DFT results

Compound, Space group, System, Theory, Remark, Result, experimental value
Ti3MoCo2Si3 (titanium molybdenum cobalt silicide), No. 38, "(001) biaxial strain, ε = +2%", mBEEF, -, electronic density of states near the Fermi level (within about 0.2 eV) 0.580 states/eV per atom, -
Ni5Au, P4/mmm, -, DFT-r2SCAN, -, electronic density of states near the Fermi level (within about 0.2 eV) 1.210 states/eV per atom; spin polarization P close to the Fermi level -73.78 %; shear modulus (VRH average) 74.48 GPa; VRH-averaged elastic modulus E 198.7 GPa; elastic stiffness c11 317.8 GPa; elastic stiffness c12 128.2 GPa, -
CV2, No. 164, under uniaxial strain of -1.2% in the [0001] direction, DFT-PBEsol, -, "electronic density of states near the Fermi level (within about 0.2 eV) 0.562 states/eV per atom; average electron speed at the Fermi level 2.195 10⁵ m/s; energy relative to the unstrained structure 2.184 meV/atom; uniaxial stress (+ tensile, − compressive) -5.349 GPa", -
LaNiSb (lanthanum nickel antimonide), No. 194, -, WC, -, electronic density of states near the Fermi level (within about 0.2 eV) 0.528 states/eV per atom, -
GdSnO (gadolinium tin oxide), No. 129, -, DFT-HSE06, -, electronic density of states near the Fermi level (within about 0.2 eV) 0.163 states/eV per atom; spin polarization P close to the Fermi level 1.00 %; highest spin magnetic moment among all atomic sites 6.861 Bohr magnetons, -
Cu2RhAl3, P4/mmm, -, DFT-r2SCAN, -, electronic density of states near the Fermi level (within about 0.2 eV) 0.329 states/eV per atom, -
SnBeS2 (tin beryllium sulfide), No. 166, P = 1.5 GPa, DFT-r2SCAN, -, electronic density of states near the Fermi level (within about 0.2 eV) 0.144 states/eV per atom, -
Sc4Ir2Zn, R-3m, -, DFT-PBEsol, -, electronic density of states near the Fermi level (within about 0.2 eV) 0.706 states/eV per atom, -
WGaCl6 (tungsten gallium chloride), No. 216, -, DFT-HSE06, -, electronic density of states near the Fermi level (within about 0.2 eV) 0.964 states/eV per atom, -
BaMgNi5P2 (barium magnesium nickel phosphide), No. 123, -, DFT (LDA), -, electronic density of states near the Fermi level (within about 0.2 eV) 0.648 states/eV per atom, -
Sc4P3S, No. 65, "(100) biaxial strain, ε = -0.8%", DFT-HSE06, -, electronic density of states near the Fermi level (within about 0.2 eV) 0.176 states/eV per atom, -
YRh2Al2, I4/mmm, on the lattice of YCo2Al2, DFT-PBEsol, -, electronic density of states near the Fermi level (within about 0.2 eV) 0.526 states/eV per atom; shear modulus (VRH average) 30.43 GPa; VRH-averaged elastic modulus E 87.11 GPa; elastic stiffness c11 241.0 GPa; elastic stiffness c12 170.2 GPa; elastic stiffness c13 210.5 GPa, -
Co2B (cobalt boride), No. 194, cell parameters taken from Pt2B, SCAN, -, electronic density of states near the Fermi level (within about 0.2 eV) 0.681 states/eV per atom; spin polarization P close to the Fermi level -49.46 %; highest spin magnetic moment among all atomic sites 1.517 Bohr magnetons, "unstrained Co2B (tetragonal I4/mcm): ordered moment = 0.76 μB (for Co, magnetization)"
TaAu6Sb (tantalum gold antimonide), No. 123, -, DFT-HSE06, -, electronic density of states near the Fermi level (within about 0.2 eV) 0.590 states/eV per atom; elastic stiffness c11 128.5 GPa; elastic stiffness c12 139.9 GPa; elastic stiffness c13 129.0 GPa; elastic stiffness c33 130.3 GPa; elastic stiffness c44 7.79 GPa, -
intermetallic Sc2Au2Zn3, No. 12, "+2.4% biaxial strain parallel to (100), zero out-of-plane strain", DFT-PBEsol, -, electronic density of states near the Fermi level (within about 0.2 eV) 0.520 states/eV per atom; energy relative to the unstrained structure 13.55 meV/atom; direction-averaged in-plane stress σip (positive for tension) 5.195 GPa, -
Ti3ZrSi3Ge, No. 6, shear strain of +5.4% between the [100] and [010] directions, DFT (LDA), -, electronic density of states near the Fermi level (within about 0.2 eV) 0.408 states/eV per atom, -
Ta5VCr2, I4/mmm, "+4.5% biaxial strain in the (110) plane, other dimensions held", DFT-PBEsol, -, electronic density of states near the Fermi level (within about 0.2 eV) 1.388 states/eV per atom; energy relative to the unstrained structure 81.34 meV/atom; direction-averaged in-plane stress σip (positive for tension) 16.99 GPa, -
InSnS (indium tin sulfide), No. 166, -, optPBE-vdW, -, electronic density of states near the Fermi level (within about 0.2 eV) 0.155 states/eV per atom, -
Hf3SSeTe4, No. 156, "(0001) biaxial strain, ε = +1.6%", HSE06+D3(BJ), -, electronic density of states near the Fermi level (within about 0.2 eV) 0.060 states/eV per atom, -
intermetallic Sc2W, No. 139, cell parameters taken from U2W, r2SCAN+SOC, -, electronic density of states near the Fermi level (within about 0.2 eV) 1.228 states/eV per atom; average electron speed at the Fermi level 2.375 10⁵ m/s, -
intermetallic Ti2Ni7, No. 69, -, DFT-PBEsol, -, electronic density of states near the Fermi level (within about 0.2 eV) 1.016 states/eV per atom, -
Zn4PbTe5 (zinc lead telluride), No. 166, -, DFT-HSE06, -, electronic density of states near the Fermi level (within about 0.2 eV) 0.178 states/eV per atom, -
intermetallic Mg2Al, No. 15, -, revTPSS, -, electronic density of states near the Fermi level (within about 0.2 eV) 0.439 states/eV per atom, -
NiSe2, R-3m, -, rVV10, -, electronic density of states near the Fermi level (within about 0.2 eV) 0.616 states/eV per atom; average electron speed at the Fermi level 3.695 10⁵ m/s, -
Ag2Se3 (silver selenide), No. 71, -, DFT-r2SCAN, -, electronic density of states near the Fermi level (within about 0.2 eV) 0.321 states/eV per atom, -
intermetallic NbRhCu2Ni2, No. 44, -, optB88-vdW, -, electronic density of states near the Fermi level (within about 0.2 eV) 0.696 states/eV per atom, -
Ti2GaC (titanium gallium carbide), No. 160, -, DFT-HSE06, -, electronic density of states near the Fermi level (within about 0.2 eV) 0.224 states/eV per atom; average electron speed at the Fermi level 5.951 10⁵ m/s, -
6R-TaS2, R3m, -, DFT (LDA), -, electronic density of states near the Fermi level (within about 0.2 eV) 0.573 states/eV per atom, -
Pt2Si3 (platinum silicide), No. 194, under uniaxial strain of -0.5% in the [11-20] direction, WC, -, electronic density of states near the Fermi level (within about 0.2 eV) 0.293 states/eV per atom, -
Ca2Ti2O5 (calcium titanium oxide), No. 123, -, OFR2, -, electronic density of states near the Fermi level (within about 0.2 eV) 0.320 states/eV per atom, -
NpIr2Si2, P4/nmm, +1.5% uniaxial strain along [001], r2SCAN+SOC, not the ground state, electronic density of states near the Fermi level (within about 0.2 eV) 0.620 states/eV per atom; highest spin magnetic moment among all atomic sites 3.321 Bohr magnetons; magnitude of the largest atomic orbital magnetic moment 2.290 Bohr magnetons, -
intermetallic Zr2WAl, No. 123, cell parameters taken from Ti2WAl, DFT-PBEsol, -, electronic density of states near the Fermi level (within about 0.2 eV) 0.562 states/eV per atom; average electron speed at the Fermi level 4.596 10⁵ m/s; shear modulus (VRH average) 85.91 GPa; VRH-averaged elastic modulus E 231.0 GPa; elastic stiffness c11 340.4 GPa; elastic stiffness c12 226.1 GPa, -